Co3 Cu2 Pt1 in Cmmm, No. 65 by DFT (LDA) => net spin moment 0.80 Bohr magnetons per atom
Bi1 Li1 O6 Te1 in Imma, No. 74, biaxial ε∥ = +1.5%, (001) plane by DFT (r2SCAN) => mean atomic volume 15.7 A^3/atom
Hf2 Nb1 O8 V1 in Cmm2, No. 35 by DFT (r2SCAN) (remark: doubtful: it includes the strain energy of another functional's geometry) => ΔEf -3.27 eV/atom
C1 Er1 Si1 V2 in Cmcm, No. 63 by DFT (PBE) => ΔEf -0.49 eV/atom
Cd1 Mg2 O4 Zn1 in P-4m2, No. 115, +1% [110] uniaxial strain by DFT (PBEsol) => electron effective mass 0.24 m0
Ge3 N8 Si3 in P31c, No. 159 by DFT (r2SCAN) => lattice parameter a 7.957 Å, c 5.785 Å, crystal density 4.336 g/cc, average nearest-neighbor distance ⟨dNN⟩ 1.760 Å, minimum first-shell distance around N 1.732 Å, distance from nitrogen to the furthest atom in its first coordination sphere 1.863 Å
Ag2 Ge1 O3 in Cmc2₁, No. 36 by MACE-MPA-0 (machine-learned potential) => mean atomic volume 15.0 A^3/atom
Na1 O3 P1 in R-3c, No. 167 by DFT (PBEsol) => mean atomic volume 8.2 A^3/atom; vs experiment: Na1 O3 P1 (P21/c): volume 13.00 Å³/atom (diffraction)
Ge1 O4 Ti1 in P-42₁m, No. 113, cell parameters taken from GeSiO₄ by DFT (PBEsol) => hole conductivity effective mass (directional harmonic mean) 1.457 m0
Mo1 N2 Ta1 in P6₃/mmc, No. 194 by optB88-vdW => electronic density of states near the Fermi level (within about 0.2 eV) 0.339 states/eV per atom
Al2 Se4 Zn1, two-dimensional (2D) nanosheet, cell parameters taken from ZnAl₂S₄ by DFT (PBEsol) (remark: without LO-TO splitting) => highest optical phonon frequency at Γ 490 1/cm
Ge2 Hf1 Si1 in P-4m2, No. 115 by DFT (PBEsol) => electronic density of states near the Fermi level (within about 0.2 eV) 0.540 states/eV per atom, average electron speed at the Fermi level 3.095 10⁵ m/s
Ag3 In1 in Cmmm, No. 65 by DFT (LDA) (remark: doubtful: it includes the strain energy of another functional's geometry) => ΔEf 0.14 eV/atom
NiAs-type CrSb in P6₃/mmc, No. 194, FM ordering by DFT (PBEsol) => net spin moment 1.38 Bohr magnetons per atom
Hf1 O4 Ti1 in P2₁2₁2, No. 18 by DFT (PBE) (remark: doubtful: it includes the strain energy of another functional's geometry) => energy difference ΔE with respect to the P4/nbm phase -6.950 meV atom⁻¹
alpha-Ta₂C in P-3m1, No. 164, pressure: 10 GPa by SCAN => electronic density of states near the Fermi level (within about 0.2 eV) 0.222 states/eV per atom
O6 Pb2 Sn1 Ti1 in P4mm, No. 99 by rVV10 => hole conductivity effective mass (directional harmonic mean) 0.641 m0, shear modulus (VRH average) 35.98 GPa, isotropic Young's modulus in the Voigt–Reuss–Hill (VRH) scheme 92.98 GPa, elastic stiffness coefficient c11 190.8 GPa, elastic stiffness coefficient c12 101.2 GPa
Co1 Mn2 Ni1 in P4/mmm, No. 123 by TPSS => mean atomic volume 11.8 A^3/atom
IrPd7Ge2Si6 in Pm by DFT (PBE) => mean atomic volume 15.3 A^3/atom
Si1 W3 in P4₂/nbc, No. 133 by DFT (r2SCAN) => electronic density of states near the Fermi level (within about 0.4 eV) 0.495 states/eV per atom
Mn1 Nb1 Si1 in P-62m, No. 189 by DFT (PBEsol) => net spin moment 0.21 Bohr magnetons per atom
O3 W1 in Pm-3m, No. 221, +0.8% [001] uniaxial strain by WC => mean atomic volume 13.9 A^3/atom; vs experiment: unstrained O3 W1 (P21/c): volume 13.22 Å³/atom (diffraction)
O1 S1 Sn1 in P-4m2, No. 115 by GW (G0W0@PBEsol) => calculated band gap 1.39 eV
Al1 B3 N4 in Imm2, No. 44, pressure: 4 GPa by r²SCAN+D3(BJ)-ATM (remark: doubtful) => hole conductivity effective mass (directional harmonic mean) 1.136 m0
Cd3 Pb2 S4 Se1 in Imm2, No. 44, biaxial ε∥ = -0.75%, (001) plane by rev-vdW-DF2 => hole conductivity effective mass (directional harmonic mean) 0.835 m0
La1 Li4 Rb1 in P6/mmm, No. 191 by r²SCAN+rVV10 => mean atomic volume 36.7 A^3/atom
C1 N1 Ti2 in Pmm2, No. 25, biaxial ε∥ = -1.2%, (100) plane by DFT (r2SCAN) => electronic density of states near the Fermi level (within about 0.2 eV) 0.644 states/eV per atom, average electron speed at the Fermi level 2.533 10⁵ m/s, ΔE vs. the undeformed cell 5.559 meV atom⁻¹, avg. in-plane stress (+ = tension) -6.995 GPa
Au1 Sc1 Zn2 in Fm-3m, No. 225 by DFT (PBE) => ΔEf -0.45 eV/atom
Bi1 O3 Sc1 in Pnma, No. 62, +1.5% [100] uniaxial strain by SevenNet-l3i5 (machine-learned potential) => mean atomic volume 13.4 A^3/atom; vs experiment: unstrained Bi1 O3 Sc1 (C2): volume 13.73 Å³/atom (diffraction)
Nb2 S1 Se1 Te2 in P3m1, No. 156 by LAK (remark: doubtful: it includes the strain energy of another functional's geometry) => ΔEf -0.68 eV/atom
Ge4 S2 Se1 Te1 in Pm, No. 6, biaxial ε∥ = +1%, (001) plane by rev-vdW-DF2 => lattice parameter a 4.495 Å, unit cell dimension b 3.905 Å, c 10.90 Å, crystal density 4.874 g/cc, average nearest-neighbor distance ⟨dNN⟩ 2.509 Å, minimum first-shell distance around Ge 2.411 Å
K2WCl6 in Fm-3m, +0.5% biaxial strain in the (001) plane by DFT (r2SCAN) => mean atomic volume 26.0 A^3/atom